Calculated properties

We ran r²SCAN on MgNi3O4 (Pm-3m) and found that its density ρ is 6.06 g/cc, its energy above the lowest-energy combination of other phases is -11 meV/atom and its E_coh per atom is 5.01 eV per atom. We ran r²SCAN on NdIrSi3 (I4mm) and found that its formation enthalpy is -0.86 eV per atom. We ran r2SCAN+rVV10 on monoclinic CsSbTe3 (P2_1/c) and found that its density ρ is 5.31 g/cc, its energy above the lowest-energy combination of other phases is 25 meV/atom and its E_coh per atom is 2.73 eV per atom. When trigonal cesium hexafluorozirconate (Cs2ZrF6) (P-3m1) is calculated with r²SCAN, the density ρ is 4.42 g/cc, the energy above the lowest-energy combination of other phases is -37 meV/atom and the E_coh per atom is 5.05 eV per atom. We ran HSE on NaBeN (Cmce) and found that its calculated E_g^dir is 2.46 eV. We ran optB86b-vdW on Au4P2S6 (P-1) and found that its density ρ is 6.38 g/cc and its energy above the lowest-energy combination of other phases is 19 meV/atom. We ran HSE on Cs2HgPdCl6 (I4/mmm) and found that its formation enthalpy is -1.33 eV per atom. When rhombohedral MgCr3VS8 (R3m) is calculated with r²SCAN, the largest local moment is 2.68 μB, the volume magnetization μ_0M is 0.43 T and the energy of the lowest non-ferromagnetic order relative to the ferromagnetic state is 14 meV per magnetic atom. We ran HSE06+D3 on monoclinic potassium chlorate (P2_1/m) and found that its average volume per atom is 16.8 A^3/atom. Measurements on KClO3 (P21/m) find a volume of 17.05 Å³/atom (diffraction). When cubic Cs2InSbBr6 (Fm-3m) is calculated with r²SCAN, the average volume per atom is 39.8 A^3/atom. When corundum-type Mg4Ta2O9 (P-3c1) is calculated with HSE, the calculated band gap is 6.03 eV. When rhombohedral HoAl3 (R-3m) is calculated with GGA-PBE, the formation enthalpy is -0.42 eV per atom.